Computed values

KPS3 [C2/m]
functional: GGA-PBE
lowest optical phonon at the zone centre (negative if imaginary): 48.54 cm⁻¹

Mg5ZnO6 [P4/mmm]
functional: HSEsol
calculated smallest direct gap: 5.403 eV

Si3C [P3m1]
functional: r2SCAN+rVV10
density of states within about 0.2 eV of the Fermi level: 0.190 states/eV per atom
mean Fermi velocity: 4.918 10⁵ m/s

ordered Hf0.75Zr0.25SSe [P3m1], (0001) plane strained biaxially by +1.6%
functional: HSE06@PBE
calculated smallest direct gap: 1.554 eV

cubic lanthanum chromite
functional: GGA-PBEsol
remark: not the ground state; doubtful: the gap is so narrow that the bands may be crossed or inverted
calculated band gap: 0.14 eV
experimental value: LaCrO3 (Pnma): band gap = 3.21 eV (powder)

rock salt silver bromide
functional: GGA-PBE
calculated band gap: 0.67 eV
experimental value: band gap = 2.5 eV (powder, UV-vis diffuse reflectance)

ordered Zr0.4Ti0.6N [R-3m], (0001) plane strained biaxially by +1%
functional: GGA-PBE
strain normal to the (0001) plane: -0.768 %

Sc3In2N5 [R-3m]
functional: PET-OMAD-S (machine-learned potential)
bulk modulus: 190 GPa